First-principles data

Task: estimate the PBEsol result for N2NiSi in P3m1.
Answer: density of states within about 0.4 eV of the Fermi energy 0.525 states/eV per atom

Q: What does r2SCAN give for Nb2CN in C2/m (+3% uniaxial strain along [100])?
A: The density of states within about 0.4 eV of the Fermi energy is 0.332 states/eV per atom, the ΔE vs. the undeformed cell is 13.67 meV per atom and the uniaxial stress (tension positive) is 12.54 GPa.

Task: estimate the PBEsol result for alpha-O4Sr2V in I4/mmm.
Answer: density of states within about 0.4 eV of the Fermi energy 0.299 states/eV per atom, spin polarization near EF 68.38 % and maximum local spin moment 0.713 μ_B

Task: estimate the PBEsol result for skutterudite LaP12Ru4 (ε_biax = -2.4% in the (111) plane, all other strains zero).
Answer: density of states within about 0.4 eV of the Fermi energy 0.178 states/eV per atom, ΔE vs. the undeformed cell 25.35 meV per atom and average in-plane normal stress (+ tensile, − compressive) -11.58 GPa

Task: estimate the r2SCAN result for W6AlSiC4 in P-6m2 (-2% uniaxial strain along [1-100]).
Answer: density of states within about 0.4 eV of the Fermi energy 0.602 states/eV per atom

Q: What does r²SCAN+rVV10 give for CoIn8Y2 in P4/mmm?
A: The density of states within about 0.4 eV of the Fermi energy is 0.393 states/eV per atom.

Task: estimate the r2SCAN result for Co6Ge4Si2Ti in P-6m2.
Answer: density of states within about 0.4 eV of the Fermi energy 0.601 states/eV per atom

Q: What does PBE give for CrFeNi2P2 in P-62m (+3% biaxial strain parallel to (0001))?
A: The density of states within about 0.4 eV of the Fermi energy is 0.745 states/eV per atom, the spin polarization near EF is -23.72 %, the maximum local spin moment is 2.466 μ_B and the average in-plane normal stress (+ tensile, − compressive) is 6.060 GPa.

Task: estimate the PBEsol result for WTeReS9 in P3m1 (remark: doubtful: the average over energy may be far from the value at the Fermi level itself, and can even change the other way).
Answer: density of states within about 0.4 eV of the Fermi energy 0.475 states/eV per atom

Q: What does LDA give for S4TaW in P-3m1 (remark: doubtful)?
A: The density of states within about 0.4 eV of the Fermi energy is 0.323 states/eV per atom.

Task: estimate the vdW-DF2 result for Ti3Ta2Nb3C4 in P3m1 (+2.4% biaxial strain in the (0001) plane).
Answer: density of states within about 0.4 eV of the Fermi energy 0.753 states/eV per atom

Q: What does PBE give for C6NbTa5 in P-6 (at the lattice parameters of Ta5NbN6)?
A: The density of states within about 0.4 eV of the Fermi energy is 0.560 states/eV per atom.

Q: What does PBE give for ordered Nb0.5Ta0.5N in P-6m2 (-1% biaxial strain parallel to (0001))?
A: The density of states within about 0.4 eV of the Fermi energy is 0.179 states/eV per atom, the ΔE vs. the undeformed cell is 4.976 meV per atom and the average in-plane normal stress (+ tensile, − compressive) is -7.644 GPa.

Task: estimate the PBEsol result for Co9MoTa2 in R-3m.
Answer: density of states within about 0.4 eV of the Fermi energy 0.981 states/eV per atom

Q: What does rSCAN give for pyrite-type palladium diantimonide?
A: The density of states within about 0.4 eV of the Fermi energy is 0.296 states/eV per atom.

Q: What does rev-vdW-DF2 give for NbTi2W3N6 in P3m1?
A: The density of states within about 0.4 eV of the Fermi energy is 0.409 states/eV per atom.

Q: What does LDA give for C3Ge3Si4Sn2 in P3m1 (+1.2% biaxial strain parallel to (0001))?
A: The density of states within about 0.4 eV of the Fermi energy is 0.184 states/eV per atom.

Q: What does PBE give for Bi3In5 in I4/mcm (pressurized to 2 GPa)?
A: The density of states within about 0.4 eV of the Fermi energy is 0.512 states/eV per atom.

Q: What does PBEsol give for ordered W0.125Mo0.875N in P-6m2 (uniaxial strain ∥ [0001]: +1%, transverse dimensions constant)?
A: The density of states within about 0.4 eV of the Fermi energy is 0.402 states/eV per atom, the ΔE vs. the undeformed cell is 2.494 meV per atom and the uniaxial stress (tension positive) is 7.966 GPa.

Task: estimate the r²SCAN+rVV10 result for Nb3Si3Ti2 in P6_3/mcm (at the lattice parameters of Zr3Ti2Si3).
Answer: density of states within about 0.4 eV of the Fermi energy 0.900 states/eV per atom

Q: What does PBE give for simple cubic bismuth in Pm-3m (remark: doubtful)?
A: The density of states within about 0.4 eV of the Fermi energy is 0.638 states/eV per atom and the ΔE relative to R-3m is 53.04 meV per atom.

Task: estimate the PBE result for Si8W3Zr in Cm.
Answer: density of states within about 0.4 eV of the Fermi energy 0.408 states/eV per atom

Q: What does PBEsol give for LaMnSi in P4/nmm (ferromagnetically ordered)?
A: The density of states within about 0.4 eV of the Fermi energy is 0.854 states/eV per atom, the spin polarization near EF is -46.44 % and the maximum local spin moment is 1.792 μ_B.
Experiment gives LaMnSi (P4/nmm) an ordered moment of 3.27 μB (for Mn, at 1.4 K, by neutron diffraction, on a polycrystal).

Task: estimate the PBE result for CuSb3Zr5 in P6_3/mcm.
Answer: density of states within about 0.4 eV of the Fermi energy 0.619 states/eV per atom

Task: estimate the GFN1-xTB (tight binding) result for W3PtS8 in P-6m2.
Answer: density of states within about 0.4 eV of the Fermi energy 0.315 states/eV per atom

Q: What does optB88-vdW give for CrN4Nb2W in Pmm2?
A: The density of states within about 0.4 eV of the Fermi energy is 0.378 states/eV per atom, the spin polarization near EF is 26.74 % and the maximum local spin moment is 1.133 μ_B.

Q: What does PBEsol give for CoO2Zn in Cm (-3% biaxial strain parallel to (001)) (remark: doubtful)?
A: The density of states within about 0.4 eV of the Fermi energy is 0.442 states/eV per atom.

Q: What does PBEsol give for ClCu2H3O3 in R-3m (ε_biax = +2.4% in the (10-10) plane, all other strains zero)?
A: The density of states within about 0.4 eV of the Fermi energy is 0.408 states/eV per atom, the ΔE vs. the undeformed cell is 5.149 meV per atom and the average in-plane normal stress (+ tensile, − compressive) is 3.628 GPa.

Q: What does GFN1-xTB (tight binding) give for ordered Ta0.25Nb0.75S2 in P2/m (+2% biaxial strain parallel to (001))?
A: The density of states within about 0.4 eV of the Fermi energy is 0.957 states/eV per atom.

Task: estimate the r2SCAN result for Al10MoNb in R-3 (uniaxial strain ∥ [0001]: -2%).
Answer: density of states within about 0.4 eV of the Fermi energy 0.191 states/eV per atom

Q: What does PBEsol give for Al6As3P2Sb in P3m1?
A: The density of states within about 0.4 eV of the Fermi energy is 0.311 states/eV per atom.

Q: What does PBE give for Ni3Pd2 in Immm (ferromagnetically ordered)?
A: The density of states within about 0.4 eV of the Fermi energy is 1.498 states/eV per atom, the spin polarization near EF is -66.83 % and the maximum local spin moment is 0.827 μ_B.